Ba4Sr2Au in No. 12
functional: r²SCAN
mean atomic volume: 56.6 Å^3/atom

CeHg2 in No. 191
functional: r²SCAN
mean atomic volume: 25.0 Å^3/atom
experimental value: volume = 24.96 Å³/atom (diffraction)